DFT results

Calculations on the (100) surface of RbHg2 (space group Imma) (5.3 Å film) with DFT-PBE yield a density of states N(E) averaged over approximately E$_{F}$ ± 0.2 eV of 0.394 states/eV per atom.

Calculations on CsO$_{3}$Cl (space group Pmn2$_{1}$, no. 31) with HSE06@PBE yield a calculated E$_{gap}$ of 7.0 eV.

With revPBE, we obtain for a neutral Mg-on-Ge antisite in Mg2GeSiO6 (space group R3) (40-atom cell) a total magnetic moment per cell of 2 Bohr magnetons and a maximum local spin moment of 0.178 Bohr magnetons.

With GFN1-xTB (tight binding), we obtain for ordered Si$_{0.5}$Sn$_{0.125}$Ge$_{0.375}$ (space group Pm$\bar{3}$m, no. 221) an atomic volume of 19 Å3/atom.

With PBE0@PBE, we obtain for H$_{5}$As$_{3}$O$_{10}$ (space group P$\bar{1}$, no. 2) a calculated E$_{gap}$ of 6.2 eV.

With SevenNet-0 (machine-learned potential), we obtain for SiGe3O8 (space group Immm) an enthalpy of formation of -1.9 eV per atom.

With DFT-PBEsol, we obtain for a neutral vacancy on the oxygen sublattice in cubic Sc$_{2}$O$_{3}$ (Sc-rich environment, 40 atoms per supercell) a defect formation enthalpy ΔH$_{f}$ of 0.5 eV.

Calculations on AuSn2Sb2 (space group Aea2) with r2SCAN+SOC (remark: doubtful: it includes the strain energy of another functional's geometry) yield an enthalpy of formation of 0.1 eV per atom.

With PET-MAD-S 1.6 (machine-learned potential), we obtain for the (010) surface of SnHfS$_{3}$ (tin hafnium sulfide) (space group Pnma, no. 62) (5.5 Å thick) a surface energy γ of 0.6 J m⁻².

Calculations on a sheet of B$_{2}$PN with DFT (LDA) yield a CBM depth below vacuum of 3.4 eV.

With DFT-PBE, we obtain for the (010) surface of AlH3 (space group Pnnm) (7.3 Å film) (remark: doubtful: the cells may differ in a second way, such as a distortion that only some of them made, so their differences needn't come from the stated change) a calculated E$_{gap}$ of 2.8 eV. In experiments on bulk AlH3 (R-3c), the optical gap is 3.72 eV (powder, UV-vis diffuse reflectance absorption edge).

Calculations on the (100) surface of Zn$_{4}$Se$_{2}$TeS (space group I$\bar{4}$2m, no. 121) (11.4 Å thick) with WC yield a CBM depth below vacuum of 3.9 eV.

Calculations on a sheet of Sc$_{4}$SSe$_{3}$Te$_{2}$ with DFT-r2SCAN yield a CBM depth below vacuum of 5.1 eV.

With DFT-PBEsol, we obtain for neutral antisite gallium on the indium sublattice (site 3 of 3) in ordered IrIn$_{1.25}$Ga$_{0.75}$ (space group P$\bar{4}$3m, no. 215) (48-site supercell, all Δμ = 0 relative to the elemental phases) a defect formation enthalpy ΔH$_{f}$ of -0.7 eV.

With DFT-r2SCAN, we obtain for the (11$\bar{2}$0) surface of wurtzite InN (space group P6$_{3}$mc, no. 186) (5.4 Å thick) a CBM depth below vacuum of 4.7 eV. When InN (P63mc) is measured, the electron affinity is 5.8 eV (approximate value).

With SevenNet-l3i5 (machine-learned potential), we obtain for FePd intermetallic (space group R$\bar{3}$m, no. 166) an isotropic shear modulus μ (Hill approximation) of 37.00 GPa, a VRH Young's modulus of 104.1 GPa, a C$_{11}$ of 276.7 GPa, a C$_{12}$ of 172.1 GPa, a C$_{13}$ of 154.2 GPa and a C$_{33}$ of 198.1 GPa.

With B3LYP, we obtain for TiSiCO$_{6}$ (space group P2, no. 3) (remark: doubtful: it includes the strain energy of another functional's geometry) a formation energy referenced to the C222 phases of TiSi$_{2}$O$_{6}$ and TiC$_{2}$O$_{6}$ of -3.903 meV atom⁻¹.

With DFT-PBEsol, we obtain for the (010) surface of Cd$_{4}$S$_{2}$SeTe (space group Cm, no. 8) (6.4 Å thick) a calculated smallest direct gap of 1.755 eV.

With DFT-PBE, we obtain for Mo$_{3}$ReSb$_{2}$S$_{4}$ (space group Pm, no. 6) an enthalpy of formation of -0.5 eV per atom.

Calculations on ordered Mg$_{0.5}$Cd$_{0.5}$Te (space group R3m, no. 160) with DFT-PBE yield an atomic volume of 35 Å3/atom.

Calculations on CdO (space group F-43m) with WC yield a longitudinal sound velocity v$_{l}$ (polycrystalline) of 4.516 km/s, a v$_{t}$ (polycrystal) of 1.571 km/s and a θ$_{D}$^el of 210.0 K. In experiments on CdO (NaCl structure, Fm-3m), the Debye temperature is 255 K (diffraction, neutral-atom scattering factors, X-ray Debye-Waller factors).

With optB88-vdW, we obtain for a nanosheet of GeBiSbTe4 (space group #160) (2-layer-thick film) (remark: doubtful) an ionisation energy of 5.0 eV.

With DFT-HSE06, we obtain for Ca$_{2}$Mn$_{3}$O$_{8}$ (calcium manganese oxide) (space group C2/m, no. 12) (remark: not the ground state) a magnetic moment per atom of 0.7 Bohr magnetons per atom.

Calculations on cotunnite-type ZrO$_{2}$ with DFT-r2SCAN (remark: doubtful: it includes the strain energy of another functional's geometry) yield an enthalpy of formation of -3.7 eV per atom. In experiments on ZrO2 (phase not stated), the formation enthalpy is -258.2 kcal/mol (298 K).